DFT results

Q: What does r2SCAN give for Cs4P2O7 (Amm2, No. 38)?
A: The volume per atom is 22.2 Å³ per atom.

Task: estimate the PBEsol, Reuss's bound at 300 K result for SrAlSiN3 (P21, No. 4).
Answer: B_R (300 K, PBEsol) 161 GPa

Q: What does r²SCAN+rVV10 give for lanthanum diiodide (R-3m, No. 166)?
A: The enthalpy of formation is -1.58 eV/atom.

Q: What does r2SCAN give for LaSnSbP (P4/nmm, No. 129)?
A: The enthalpy of formation is -0.82 eV/atom.

Q: What does r2SCAN give for NaCaSb (F-43m, No. 216)?
A: The D_calc is 3.08 g/cc, the E_hull (compound itself excluded from the hull) is 6 meV per atom and the crystal binding energy relative to isolated atoms is 2.86 eV/atom.

Task: estimate the r2SCAN result for hafnium carbodiimide (C2/c, No. 15).
Answer: bulk modulus B 42 GPa

Task: estimate the r2SCAN result for V5OsBeSi (Pmm2, No. 25).
Answer: total magnetic moment per atom 0.06 Bohr magnetons per atom

Task: estimate the r2SCAN result for Eu2ZnH4Cl2 (P3, No. 143).
Answer: D_calc 4.69 g/cc, E_hull (compound itself excluded from the hull) 56 meV per atom and crystal binding energy relative to isolated atoms 3.11 eV/atom

Task: estimate the r²SCAN+U result for CaFe2O4 (P-6).
Answer: enthalpy of formation -2.13 eV/atom
When CaFe2O4 (Pnma) is measured, the formation enthalpy is -363.37 kcal/mol (298 K).

Q: What does r²SCAN+D3 give for (Se2S6)(I2) (C2/c)?
A: The total magnetic moment per atom is 0.00 Bohr magnetons per atom.

Task: estimate the r²SCAN+rVV10 result for Se6BrCl2 (Cm, No. 8).
Answer: enthalpy of formation -0.13 eV/atom

Task: estimate the r2SCAN result for MnFe3B (Cmcm, No. 63).
Answer: largest local moment 3.16 μ_B, J_s 0.02 T, magnitude of the spin polarization at the Fermi level 43 % and min(E_non-FM) − E_FM -26.1 meV per magnetic atom

Q: What does PBE give for Bi8Te9 (R-3m, No. 166)?
A: The enthalpy of formation is -0.21 eV/atom.
Experimentally, Bi8Te9 (R-3m) has a formation enthalpy of -286.9 kJ/mol (powder, 298 K, EMF of concentration cells).

Q: What does r²SCAN+rVV10 give for Ra7SrO8 (P4/mmm)?
A: The volume per atom is 22.4 Å³ per atom.

Task: estimate the r²SCAN linear response result for KTiTe2 (R3m).
Answer: linear-response magnon bandwidth W 580 meV, paramagnetic Curie temperature θ_p from linear-response theory 649 K and Néel temperature in the mean-field approximation (linear response) 651 K

Q: What does r2SCAN give for VMo3H4 (P63/mmc, No. 194) (no spin)?
A: The bulk modulus B is 258 GPa.